DFT results

| crystal | space group | method | remark | heat of formation [eV atom⁻¹] | expt. |
|---|---|---|---|---|---|
| In6NbTiSc4 | I4/mmm | HSE06 | - | -0.40 | - |
| MgNbRh2 | P4/mmm | GGA-PBEsol | - | -0.47 | - |
| RbCsH2S2 | Pm | RPA@r2SCAN | - | -0.97 | - |
| MoWTa2C4 | Amm2 | HSE06 | doubtful: it includes the strain energy of another functional's geometry | -0.21 | - |
| AuKBr2 | P6_3/mmc | MS0 | - | -1.01 | - |
| Pt3Ta | Pm-3m | TM | - | -0.52 | - |
| Pb2TiZrO6 | P4mm | GGA-PBEsol | - | -2.44 | - |
| AlSb | P4_2/mnm | RPA@r2SCAN | - | -0.24 | AlSb (F-43m): formation enthalpy = -50.4 kJ/mol, or -0.2612 eV/atom (298 K, tabulated standard enthalpy) |
| Nb3TaPN3 | Cm | GGA-PBEsol | - | -1.06 | - |
| Ni2RhTa | I4/mmm | LDA | doubtful: it includes the strain energy of another functional's geometry | -0.42 | - |
| BiNi4In4Sb3 | P-43m | LAK | doubtful: it includes the strain energy of another functional's geometry | -0.05 | - |
| TiZrGe | I4/mmm | r2SCAN+rVV10 | doubtful: it includes the strain energy of another functional's geometry | -0.81 | - |
| NbTa2C2 | R-3m | OFR2 | - | -0.71 | - |
| SnTaTi2 | Cmcm | r2SCAN+SOC | - | -0.30 | - |
| PtZrHfTe6 | Cm | PET-OMAD-S (machine-learned potential) | doubtful: it includes the strain energy of another functional's geometry | -0.63 | - |
| LaYS2 | R3m | vdW-DF3-opt1 | - | -2.25 | - |